{"compound": "orthorhombic NaBF4", "measured": "a = 6.842, b = 6.272, c = 6.795 Å (293 K, synchrotron powder XRD, on the paper's own axes), density 2.47 g/cm³ (293.15 K)", "method": "DFT (r2SCAN)", "lattice constant a [Å]": 6.733, "lattice constant b [Å]": 6.054, "lattice constant c [Å]": 6.726, "density [g/cm³]": 2.660, "mean distance to the nearest neighbour [Å]": 1.549, "shortest distance between two atoms [Å]": 1.405}
{"compound": "Sc4Zr", "space_group": "I4/m, tetragonal", "method": "DFT (r2SCAN)", "lattice constant a [Å]": 7.296, "lattice constant c [Å]": 4.584, "density [g/cm³]": 3.689, "mean distance to the nearest neighbour [Å]": 3.207, "shortest distance between two atoms [Å]": 3.204}
{"compound": "Be5Zn5S8Te2", "space_group": "Cm, monoclinic", "system": "copper on the zinc site (site 3 of 5), substituted fraction x = 1/10", "method": "DFT (r2SCAN)", "lattice constant a [Å]": 27.11, "lattice constant b [Å]": 3.627, "lattice constant c [Å]": 7.518, "mean distance from the doped site to its 4 nearest neighbours [Å]": 2.281, "change in volume per atom [%]": -1.028}
{"compound": "Mn2CoNi", "space_group": "I-4m2", "method": "DFT-PBEsol", "remark": "doubtful", "lattice constant a [Å]": 3.482, "lattice constant c [Å]": 7.067, "density [g/cm³]": 8.818, "mean distance to the nearest neighbour [Å]": 2.462, "shortest distance between two atoms [Å]": 2.462}
{"compound": "V3Cr", "space_group": "P4/mmm, tetragonal", "system": "niobium on the vanadium site (14-fold site), substituted fraction x = 1/24", "method": "DFT (r2SCAN)", "lattice constant a [Å]": 2.938, "lattice constant c [Å]": 5.965, "mean distance from the doped site to its 14 nearest neighbours [Å]": 2.770, "change in volume per atom [%]": 1.208}
{"compound": "FeB-type TiSi", "system": "silver on the silicon site, substituted fraction x = 1/16", "method": "DFT (r2SCAN)", "lattice constant a [Å]": 6.553, "lattice constant b [Å]": 3.648, "lattice constant c [Å]": 5.019, "mean distance from the doped site to its 9 nearest neighbours [Å]": 2.656, "change in volume per atom [%]": 1.745}
{"compound": "Zr4FeNi", "space_group": "I422, tetragonal", "system": "copper on the iron site, substituted fraction x = 1/4", "method": "DFT (r2SCAN)", "lattice constant a [Å]": 6.384, "lattice constant c [Å]": 5.446, "mean distance from the doped site to its 10 nearest neighbours [Å]": 2.775, "change in volume per atom [%]": -0.369}
{"compound": "La3Pd2CuAl3", "space_group": "P31m, trigonal", "system": "gadolinium on the lanthanum site, substituted fraction x = 1/9", "method": "DFT-PBEsol", "lattice constant a [Å]": 7.204, "lattice constant c [Å]": 4.167, "mean distance from the doped site to its 11 nearest neighbours [Å]": 3.142, "change in volume per atom [%]": -0.938}
{"compound": "ferroelectric LiNbO3", "space_group": "R3c", "system": "Re substituting for Li, 1 in 14", "method": "DFT (r2SCAN)", "lattice constant a [Å]": 5.100, "lattice constant c [Å]": 14.04, "mean distance from the doped site to its 6 nearest neighbours [Å]": 2.093, "change in volume per atom [%]": -0.323}
{"compound": "L12 NbCo3", "space_group": "Pm-3m", "method": "DFT (r2SCAN)", "lattice constant a [Å]": 3.601, "density [g/cm³]": 9.594, "mean distance to the nearest neighbour [Å]": 2.546, "mean distance from Nb to its 12 nearest neighbours [Å]": 2.546}
{"compound": "Pt7Cu5", "space_group": "C2, monoclinic", "system": "nickel on the platinum site (site 3 of 5), substituted fraction x = 1/21", "method": "DFT (r2SCAN)", "lattice constant a [Å]": 8.893, "lattice constant b [Å]": 8.117, "lattice constant c [Å]": 4.642, "mean distance from the doped site to its 12 nearest neighbours [Å]": 2.684, "change in volume per atom [%]": -0.911}
{"compound": "ZrSnPtS6", "space_group": "P3m1, trigonal", "system": "antimony on the sulfur site (site 2 of 6), substituted fraction x = 1/24", "method": "r2SCAN+D3(BJ)", "lattice constant a [Å]": 3.626, "lattice constant c [Å]": 17.16, "mean distance from the doped site to its 3 nearest neighbours [Å]": 2.891, "change in volume per atom [%]": 1.585}
{"compound": "MoReS3Te", "space_group": "Pm", "system": "P substituting for S (site 1 of 3), 8.33% P", "method": "r2SCAN+D3(BJ)", "lattice constant a [Å]": 5.548, "lattice constant b [Å]": 3.305, "lattice constant c [Å]": 6.705, "mean distance from the doped site to its 3 nearest neighbours [Å]": 2.418, "change in volume per atom [%]": 0.762}
{"compound": "MgYRh", "space_group": "P31m, trigonal", "system": "zirconium on the yttrium site, substituted fraction x = 1/9", "method": "DFT (r2SCAN)", "lattice constant a [Å]": 7.286, "lattice constant c [Å]": 3.987, "mean distance from the doped site to its 11 nearest neighbours [Å]": 3.047, "change in volume per atom [%]": -1.163}
{"compound": "6H-BaRuO3", "space_group": "P63/mmc", "system": "F substituting for O (site 1 of 2), 1 in 18", "method": "DFT (r2SCAN)", "lattice constant a [Å]": 5.724, "lattice constant c [Å]": 14.00, "mean distance from the doped site to its 2 nearest neighbours [Å]": 2.174, "change in volume per atom [%]": 0.416}
{"compound": "BaTiNiP2", "space_group": "I-4m2", "method": "DFT (r2SCAN)", "lattice constant a [Å]": 3.935, "lattice constant c [Å]": 13.05}
{"compound": "LiNbO3-type ZnSnO3", "space_group": "R3c, rhombohedral", "system": "rhenium on the zinc site, substituted fraction x = 1/8", "method": "DFT (r2SCAN)", "lattice constant a [Å]": 5.320, "lattice constant c [Å]": 14.23, "mean distance from the doped site to its 3 nearest neighbours [Å]": 2.007, "change in volume per atom [%]": 3.477}
{"compound": "Ni7In3", "space_group": "C2/m, monoclinic", "method": "DFT (r2SCAN)", "lattice constant a [Å]": 13.53, "lattice constant b [Å]": 3.821, "lattice constant c [Å]": 5.275, "density [g/cm³]": 9.561, "mean distance to the nearest neighbour [Å]": 2.550, "β of the conventional cell [°]": 105.8}
{"compound": "TiFe2Al", "space_group": "P4/mmm", "method": "DFT (r2SCAN)", "lattice constant a [Å]": 4.076, "lattice constant c [Å]": 2.929}
{"compound": "CuInTe2", "space_group": "I-42d, tetragonal", "system": "zirconium on the copper site, substituted fraction x = 1/8", "method": "DFT (r2SCAN)", "remark": "doubtful: the k-mesh, or the interpolation on it, may be too coarse", "lattice constant a [Å]": 6.330, "lattice constant c [Å]": 12.57}
{"compound": "MgHf2C", "space_group": "P63/mmc", "method": "DFT (r2SCAN)", "lattice constant a [Å]": 3.279, "lattice constant c [Å]": 15.66}
{"compound": "FePt2Ni6", "space_group": "C2/m, monoclinic", "method": "DFT (r2SCAN)", "lattice constant a [Å]": 8.193, "lattice constant b [Å]": 3.590, "lattice constant c [Å]": 7.711, "density [g/cm³]": 12.39, "mean distance to the nearest neighbour [Å]": 2.465, "β of the conventional cell [°]": 109.4}
{"compound": "Fe2Pt3", "space_group": "Fdd2", "method": "DFT-PBEsol", "lattice constant a [Å]": 9.218, "lattice constant b [Å]": 12.94, "lattice constant c [Å]": 4.698, "density [g/cm³]": 16.52, "mean distance to the nearest neighbour [Å]": 2.546, "shortest distance between two atoms [Å]": 2.532}
{"compound": "MgCoGe", "space_group": "P4/nmm, tetragonal", "system": "rhodium on the cobalt site, substituted fraction x = 1/8", "method": "DFT (r2SCAN)", "lattice constant a [Å]": 3.883, "lattice constant c [Å]": 6.126, "mean distance from the doped site to its 4 nearest neighbours [Å]": 2.451, "change in volume per atom [%]": 1.573}